Compound	Space group	System	Method	Result	experiment
RuSeTe	Pmn2₁, no. 31	-	LDA	calculated smallest direct gap 0.800 eV	-
tungsten molybdenum sulfide WMo₂S₆	Cm, no. 8	-	PBE+D3(BJ)	volume 17.2 Å³ per atom	-
B2 AgY	-	-	r2SCAN	volume 23.9 Å³ per atom	volume 23.70 Å³/atom (diffraction)
zirconium titanium oxide ZrTiO₄	C2/m, no. 12	(110) surface, 11.0 Å thin film	HSE06	calculated smallest direct gap 4.942 eV	bulk ZrTiO4 (alloy, Pbcn): band gap 3.65 eV (diffuse reflectance at room temperature)